Calculated properties

Task: estimate the r²SCAN result for CuCrS2 (space group R3m).
Answer: max. atomic spin moment m_s 2.779 Bohr magnetons
Measurements on it find an ordered moment of 2.37 μB (for Cr, by neutron diffraction).

Task: estimate the HSE06@PBE result for the neutral S(Se) defect (site 1 of 2) in ordered ZnSe0.5S0.5 (space group P3m1, #156) (32-atom simulation cell).
Answer: calculated maximum bandgap in the neighbourhood of the Fermi energy 2.568 eV and calculated HOMO-LUMO energy gap ΔE_HL 2.568 eV